Computed values

tetragonal Cu2ZnTiS4 (I-42m, No. 121) by HSE06 → lowest q = 0 optical phonon frequency ν_opt (minus sign if imaginary) 73.05 cm^-1
monoclinic AlInSi2O7 (C2, No. 5) by r²SCAN-L → effective mass of electrons 0.46 m_0
cubic Ba2MnTeO6 (Fm-3m, No. 225), (001)-plane biaxial strain: +1.5%, cell clamped out of plane by HSE06 (remark: not the ground state) → maximum local spin moment 4.444 μB, mean in-plane stress (negative in compression) 3.819 GPa; vs measured: unstrained Ba2MnTeO6 (Fm-3m): ordered moment 4.34 μB (for Mn, 2.1 K, neutron powder diffraction)
orthorhombic GaAl3PAs3 (Amm2, No. 38) by PBEsol → lowest q = 0 optical phonon frequency ν_opt (minus sign if imaginary) 68.90 cm^-1, lattice thermal conductivity at 300 K, averaged over x, y and z 36.25 W/m-K, lattice thermal conductivity (κxx + κyy + κzz)/3 at 300 K with one isotope per element 36.73 W/m-K